Simulation summary

compound & symmetry & case & method & remark & energy of formation [eV/atom] & measured \\
\hline
tetragonal Ti$_2$Co$_2$Cu$_2$PbAl & P$\bar{4}$m2 & - & DFT (PBEsol) & - & -0.22 & - \\
hexagonal YRu$_2$Zn$_3$ & P6/mmm & - & DFT (PBEsol) & - & -0.19 & - \\
monoclinic TaVSe$_4$ & P2/m & - & MS1 & doubtful: it includes the strain energy of another functional's geometry & -0.75 & - \\
cubic ReFeCoGe & F$\bar{4}$3m & - & MACE-MPA-0 (machine-learned potential) & - & 0.21 & - \\
trigonal ordered PbSe$_{0.8}$Te$_{0.2}$ & P3m1 & - & optB88-vdW & doubtful: it includes the strain energy of another functional's geometry & -0.43 & - \\
YMn2PbSi & I4mm & - & rMS-RPBEl & not the ground state; doubtful: it includes the strain energy of another functional's geometry & -0.24 & - \\
rhombohedral Cu$_4$ZnGa$_3$ & R$\bar{3}$m & - & DFT (PBEsol) & - & -0.04 & - \\
trigonal BaSrAl$_4$O$_8$ & P$\bar{3}$1m & - & HSE06 hybrid DFT & - & -3.21 & - \\
W5MoN6 & P3m1 & - & rVV10 & doubtful: it includes the strain energy of another functional's geometry & -0.12 & - \\
orthorhombic NbAg$_2$ & Immm & - & DFT (PBEsol) & - & 0.25 & - \\
TaPd6Zn & P4/mmm & - & HSE06 hybrid DFT & - & -0.63 & - \\
tetragonal CrAu$_5$As & P4/mmm & - & DFT (PBEsol) & not the ground state & 0.15 & - \\
hexagonal Y$_3$O & P6$_3$22 & - & DFT (PBEsol) & - & -1.46 & - \\
rhombohedral Y$_5$Ti$_3$N$_8$ & R$\bar{3}$m & C2/m site ordering, fraction of unlike pairs = 50% & r2SCAN meta-GGA & - & -1.82 & - \\
YOF & P63/mmc & - & SevenNet-0 (machine-learned potential) & - & -3.62 & YOF (R-3m): formation enthalpy -1235 kJ/mol (powder, 298 K, oxide melt drop solution calorimetry) \\
tetragonal MgAg$_2$ZrSe$_4$ & I$\bar{4}$ & - & PET-OMat-S (machine-learned potential) & - & -0.78 & - \\
monoclinic Mg$_2$Mn$_2$S$_3$Se & Cm & - & r2SCAN meta-GGA & - & -1.34 & - \\
orthorhombic Ni$_5$Al$_6$ & Immm & - & HSE06 hybrid DFT & - & -0.68 & - \\
orthorhombic LaYMn$_4$Si$_4$ & Cmmm & - & mBEEF & doubtful: it includes the strain energy of another functional's geometry & -0.49 & - \\
tetragonal SrAu$_2$O$_2$ & I4$_1$/amd & - & DFT (PBEsol) & - & -1.12 & - \\
monoclinic K$_2$Ge$_2$Se$_5$ & P2$_1$/c & - & vdW-DF-C09 & - & -0.72 & - \\
rhombohedral CaLi$_4$As$_2$ & R$\bar{3}$m & - & SevenNet-0 (machine-learned potential) & - & -0.85 & - \\
cubic NbInF$_3$ & Pm$\bar{3}$m & - & r2SCAN meta-GGA & doubtful: a missing or small moment may come from starting with too little spin, or none & -1.85 & - \\
monoclinic CoSbS$_3$ & C2/m & - & rev-vdW-DF2 & - & -0.34 & - \\